K2Pb2PSb (space group P3m1, No. 156) was studied in DFT (LDA) (remark: doubtful: it includes the strain energy of another functional's geometry), where its formation enthalpy equals -0.28 eV per atom.
In3PAs2 (space group Imm2, No. 44) was studied in DFT (LDA), where its formation enthalpy equals -0.22 eV per atom.
Within MACE-MPA-0 (machine-learned potential), Mg2PCl (space group P-6m2, No. 187) is found to have a formation enthalpy of -0.98 eV per atom.
Ag2TlInI4 (space group I422, No. 97) was studied in WC, where its formation enthalpy equals -0.49 eV per atom.
SnGe5 (space group C2/m) was studied in LAK (remark: doubtful: it includes the strain energy of another functional's geometry), where its formation enthalpy equals 0.04 eV per atom.
orthorhombic CaCl2 (space group Pnnm, No. 58) was studied in r2SCAN+D3(BJ) (remark: doubtful: it includes the strain energy of another functional's geometry), where its formation enthalpy equals -2.78 eV per atom. Experiment gives CaCl2 (Pnnm) a formation enthalpy of -795.1 kJ/mol (298 K, Kubaschewski thermochemical tables).
BiSb3Se2Te4 (space group Cm) was studied in PET-OMat-S+D3(BJ) (machine-learned potential), where its formation enthalpy equals -0.22 eV per atom.
ordered Mg0.25Zn0.75O (space group Amm2, No. 38) was studied in DFT-PBEsol, where its formation enthalpy equals -1.79 eV per atom.
Within PET-MAD-S 1.6 (machine-learned potential), Cs2HgS2 (space group Pbam, No. 55) is found to have a formation enthalpy of -1.06 eV per atom.
In2NAs (space group P3m1) was studied in MACE-MPA-0 (machine-learned potential), where its formation enthalpy equals 0.08 eV per atom.
TiNbFe4 (space group P63mc, No. 186) was studied in DFT (LDA), where its formation enthalpy equals -0.37 eV per atom.
Within DFT-PBE, AgO4I (space group I41/a, No. 88) (remark: doubtful: it includes the strain energy of another functional's geometry) is found to have a formation enthalpy of -0.10 eV per atom.
Al4C (space group R-3m, No. 166) was studied in DFT-r2SCAN (remark: doubtful: it includes the strain energy of another functional's geometry), where its formation enthalpy equals 0.33 eV per atom.
Within rev-vdW-DF2, PbSi4C4Sn (space group R3m, No. 160) is found to have a formation enthalpy of -0.07 eV per atom.
Zn3SeTe2 (space group Imm2) was studied in DFT-PBEsol, where its formation enthalpy equals -0.48 eV per atom.
Within DFT-r2SCAN, InGa2Al3As3P3 (space group P1, No. 1) (remark: doubtful: it includes the strain energy of another functional's geometry) is found to have a formation enthalpy of -0.55 eV per atom.
ordered Sn0.5Ge0.5Se2 (space group C2/m, No. 12) was studied in PBE+D3 (remark: doubtful: it includes the strain energy of another functional's geometry), where its formation enthalpy equals -0.25 eV per atom.
HfZrNbN3 (space group Imm2, No. 44) was studied in DFT-PBEsol, where its formation enthalpy equals -1.73 eV per atom.
Within SevenNet-l3i5 (machine-learned potential), ordered Mg0.2Cd0.8Ag (space group P4/mmm, No. 123) (remark: doubtful: it relaxed to a cell whose proportions differ from the given one's by over 8%) is found to have a formation enthalpy of -0.11 eV per atom.
Pb3Si2C (space group I-4m2, No. 119) was studied in r2SCAN+rVV10, where its formation enthalpy equals 0.87 eV per atom.
Within DFT-PBEsol, YMn6SnSi3Ge2 (space group P-6m2) (remark: doubtful: it includes the strain energy of another functional's geometry) is found to have a formation enthalpy of -0.35 eV per atom.
LuInO3 (space group R-3, No. 148) was studied in RPBE, where its formation enthalpy equals -2.39 eV per atom.
LiC6 (space group P6/mmm) was studied in DFT-PBE (remark: doubtful: it includes the strain energy of another functional's geometry), where its formation enthalpy equals -0.12 eV per atom.
TiSiO4 (space group P2/c, No. 13) was studied in vdW-DF-cx (remark: doubtful: it includes the strain energy of another functional's geometry), where its formation enthalpy equals -2.96 eV per atom.
Hf2Ti2NbN5 (space group Imm2, No. 44) was studied in DFT-r2SCAN (remark: doubtful: it includes the strain energy of another functional's geometry), where its formation enthalpy equals -1.74 eV per atom.
Within DFT-PBEsol, Pt3PdSi4 (space group Pmc21, No. 26) is found to have a formation enthalpy of -0.71 eV per atom.
A two-dimensional structure of YCl (space group R-3m, No. 166) (1-layer-thick film) was studied in DFT (LDA), where its formation enthalpy equals -1.64 eV per atom.
Within WC, BaPbSSe (space group R3m) (remark: doubtful: it includes the strain energy of another functional's geometry) is found to have a formation enthalpy of -1.43 eV per atom.
rhombohedral In2O3 was studied in SevenNet-0+D3(BJ) (machine-learned potential), where its formation enthalpy equals -1.68 eV per atom. Experiment gives it a formation enthalpy of -925.92 kJ/mol, or -1.9193 eV/atom (α, 298 K).
Within rev-vdW-DF2, a sheet of Mn2PAsS6 (space group Cm) (1 layer) is found to have a formation enthalpy of -0.37 eV per atom.
Co2HfSi2 (space group I4/mmm, No. 139) was studied in DFT-PBEsol, where its formation enthalpy equals -0.82 eV per atom.
Within MACE-MPA-0 (machine-learned potential), NaBaSrO6Cl (space group F-43m, No. 216) is found to have a formation enthalpy of -1.16 eV per atom.